Computed values

With MACE-MPA-0 (machine-learned potential), we obtain for Sr2Mg2Zn3AuGa4 (Cm) a transverse speed of sound in a polycrystal of 2.156 km/s and an elastic Debye temperature of 256.9 K.
Calculations on the (001) face of Na2ThAg2Se4 (C2/m, No. 12) (6.9-Å-thick slab) with HISS yield a calculated smallest direct gap of 2.348 eV.
Calculations on MoPt2Ag (P4/mmm) with HSE12s yield a density of states within about 0.4 eV of the Fermi level of 0.465 states/eV per atom.
Calculations on In_Zn in BeZnSi2P4 (I-4, No. 82) (substitution level 1/5) with HSE yield a calculated widest gap near the Fermi level of 1.950 eV and a calculated gap between filled and empty levels of 0.000 eV.
With DFT-LDA, we obtain for V_Zn⁰ (next to 2 S and 2 Se) in MgZn2S2Se (Cm, No. 8) (periodic cell with 36 atoms) (remark: doubtful: the moment doesn't fit the electron count, so bands are partly filled on this k-mesh) a calculated widest gap near the Fermi level of 1.976 eV and a calculated gap between filled and empty levels of 0.000 eV.
Calculations on Ca3Ni2Ga3 (P21/m, No. 11) with r2SCAN+SOC yield a density of states within about 0.4 eV of the Fermi level of 0.585 states/eV per atom.
Calculations on the (110) face of NbMnIrAl (F-43m, No. 216) (10.7-Å-thick slab) with HSE yield an ionization energy of 4.9 eV.
With GGA-PBEsol, we obtain for Hf2MoRu (P4/mmm, No. 123) an elastic Debye temperature of 321.9 K.
Calculations on Sb_Sn in AuSnBi (P3m1, No. 156) (substitution level 1/9) with rMS-RPBEl (remark: doubtful: it includes the strain energy of another functional's geometry) yield a substitution energy of 0.0 eV.
Calculations on V_Te⁰ in a sheet of WSTe (periodic cell with 48 atoms) with r2SCAN+rVV10 (remark: doubtful) yield an ionization energy of 5.9 eV.
With AM05, we obtain for the (11-20) face of BaPt2In (R-3m, No. 166) (6.9-Å-thick slab) (remark: doubtful: it includes the strain energy of another functional's geometry) a surface energy of 1.0 J/m².
With rVV10, we obtain for a sheet of BiIn3Sb2Te9 (Cm) (2 layers) (remark: doubtful: the gap is so narrow that the bands may be crossed or inverted) a calculated band gap of 0.1 eV.
Calculations on YbGa2Al2 (I4/mmm, No. 139) with HISS yield a density of states within about 0.4 eV of the Fermi level of 0.251 states/eV per atom.
With GGA-PBEsol, we obtain for the (100) surface of Ga3AlP3As (Pmm2) (9.7 Å film) an ionization energy of 5.3 eV.
Calculations on Sn_Tl in Na2AgTlF6 (R3, No. 146) (substitution level 1/4) with PET-OMat-S (machine-learned potential) yield a substitution energy of -2.7 eV.
Calculations on Sn_P in BaSiP2O8 (C2/m, No. 12) (substitution level 1/8) with r2SCAN+D3(BJ) yield a net spin moment of the cell of 1 μB and a largest spin moment on one atom of 0.582 μB.
With HISS, we obtain for FeOsAl4 (Pmc21, No. 26) a calculated band gap of 0.0 eV.
With DFT-LDA, we obtain for the (100) surface of RbLiSe (P4/nmm) (20.5 Å film) a calculated band gap of 2.0 eV.
Calculations on the (10-10) surface of In2AlN3 (P-3m1) (5.4 Å film) with GGA-PBEsol yield a work function of 5.1 eV.
Calculations on Ti4Al (Imma, No. 74) with GGA-PBEsol yield a volume of 16 Å³ per atom.
Calculations on the (001) face of orthorhombic antiperovskite Sr3SiO (3.5-Å-thick slab) with GGA-PBEsol yield an electron affinity of 2.4 eV.
With HSE, we obtain for Pt_Al in B2 nickel monoaluminide (substitution level 1/16) a substitution energy of 0.4 eV.
With HSE, we obtain for YTaN2O (Pmc21) a calculated band gap of 2.4 eV. As measured, YTaN2O (alloy, Pnma) has a band gap of 2.1 eV (diffuse reflectance).
Calculations on the (110) surface of TaAu2Cu (P4/mmm) (4.1 Å film) with HSE yield a work function of 4.4 eV.